Hg4S3Te (I-42m), I-42m order by GGA-PBEsol -> volume 27.6 Å³/atom
KLaHfFeO6 (F-43m) by GGA-PBEsol -> magnetic moment 0.20 μB/atom
TiC (Fm-3m), fixed VC cell by r²SCAN -> density of states within about 0.2 eV of the Fermi level 0.120 states/eV per atom, shear modulus (Hill average) 258.1 GPa, Young's modulus (Hill average) 644.3 GPa, elastic constant C11 885.0 GPa, elastic constant C12 196.5 GPa, elastic constant C44 212.6 GPa [lab value: unstrained TiC (Fm-3m): shear modulus = 186 GPa (single crystal, 298 K, carbon-deficient, C/Ti 0.91), Young's modulus = 460 GPa (sound velocity), C11 = 500 GPa; unstrained TiC (cubic, Fm-3m): C12 = 113 GPa (single crystal, 298 K); unstrained TiC (halite, Fm-3m): C44 = 178 GPa (single crystal)]
Mo2SSe2Te (P3m1), +1% (0001) biaxial strain by HSE06@PBE -> theoretical band gap 0.79 eV
V2MnCoAs2 (R3m) by MACE-MPA-0 (machine-learned potential) -> lowest optical phonon at the zone centre (negative if imaginary) 101.3 cm⁻¹
SnO2 (C2221) by GGA-PBEsol -> lowest optical phonon at the zone centre (negative if imaginary) -63.22 cm⁻¹, mean electronic relative permittivity 3.012, long-wavelength refractive index (mean over directions) 1.736 [lab value: SnO2 (P42/mnm): electronic permittivity = 4.1 (approximate value); SnO2 (rutile, P42/mnm): refractive index = 2.006]
Ga2PAs (P3m1) by GGA-PBEsol -> shear modulus (Hill average) 48.04 GPa, Young's modulus (Hill average) 119.3 GPa, elastic constant C11 149.2 GPa, elastic constant C12 45.57 GPa, elastic constant C13 35.84 GPa
ordered CdS0.5Se0.5 (P3m1) by HSE06@PBE -> theoretical band gap 1.61 eV